{"compound": "In2Co3", "space_group": "P-3m1", "method": "SevenNet-0 (machine-learned potential)", "remark": "not the ground state; without LO-TO splitting", "highest Γ-point phonon frequency [cm-1]": 209}
{"compound": "AlLuLa2O6", "space_group": "C2/m", "system": "-0.8% uniaxial strain along [001]", "method": "HSE06@PBE", "computed VBM–CBM gap [eV]": 5.97}
{"compound": "InCd3", "space_group": "R-3m", "method": "PBEsol", "computed VBM–CBM gap [eV]": 0.00}
{"compound": "Nb2Sc2CN3", "space_group": "R-3m", "system": "-3% biaxial strain in the (0001) plane", "method": "PET-MAD-S 1.6 (machine-learned potential)", "energy relative to the unstrained structure [meV/atom]": 29.20, "average in-plane normal stress (+ tensile, − compressive) [GPa]": -13.53}
{"compound": "2H-WS2", "measured": "volume 17.68 Å³/atom (diffraction)", "method": "GFN1-xTB (tight binding)", "remark": "doubtful: it relaxed to a cell whose proportions differ from the given one's by over 8%", "volume per atom [A^3/atom]": 17.1}
{"compound": "L12 Cu3Au", "space_group": "Pm-3m", "system": "on the lattice of PdCu3", "measured": "unstrained Cu3Au (Pm-3m): bulk modulus 152 GPa", "method": "r²SCAN", "compression modulus [GPa]": 205}
{"compound": "AgBS2", "space_group": "R3m", "method": "PBE", "hole effective mass m_h* harmonically averaged over directions [mₑ]": 0.664}
{"compound": "GeBiSbTe4", "space_group": "C2/m", "system": "+2% biaxial strain in the (001) plane", "method": "PBE", "lattice constant a [Å]": 27.43, "cell parameter along the b axis [Å]": 4.432, "c-axis length [Å]": 7.412, "ρ_calc [g/cm^3]": 6.755, "avg. NN distance r_NN [Å]": 2.987, "shortest bond length from Bi to its first coordination sphere [Å]": 3.100}
{"compound": "ordered Sc0.5Ga0.5N", "space_group": "R-3m", "system": "+1% biaxial strain in the (10-10) plane", "method": "PBE", "ε(0)": 63.2}
{"compound": "ordered Ge2.5Si0.5N4", "space_group": "Pm", "system": "-1% biaxial strain in the (100) plane", "method": "PBEsol", "remark": "doubtful", "hole effective mass m_h* harmonically averaged over directions [mₑ]": 4.154}
{"compound": "VO2", "space_group": "P4_2/mnm", "system": "on the lattice of SnO2", "method": "PBE", "elastic tensor component C44 [GPa]": -26.09, "largest local spin magnetic moment μ_spin [μ_B]": 1.229}
{"compound": "PdAs2", "space_group": "I4/mmm", "system": "+1.2% biaxial strain in the (001) plane", "method": "vdW-DF-cx", "DOS near E_F (about ±0.2 eV) [states/eV per atom]": 0.421, "avg. Fermi velocity v_F [10⁵ m/s]": 7.820, "energy relative to the unstrained structure [meV/atom]": 1.815, "average in-plane normal stress (+ tensile, − compressive) [GPa]": 1.407}